compound; symmetry; system; observed; theory; result
bismuth gallium aluminum sulfide Bi2Ga2Al2S9; No. 55; -; -; MACE-MPA-0 (machine-learned potential); K0 31 GPa
rocksalt MgS; -; -; volume = 17.61 Å³/atom (diffraction); DFT (PBE); average volume per atom 17.8 Å^3/atom
manganese bromide MnBr2; No. 12; under 4.5 GPa pressure; MnBr2 (CdI2 type, P-3m1) at ambient pressure: ordered moment = 5 μB (for Mn); rev-vdW-DF2; maximum local spin moment 4.315 μB
ordered Cd0.5Zn1.5SnO3; No. 25; under 6 GPa pressure; -; PBE+D3(BJ); average volume per atom 12.4 Å^3/atom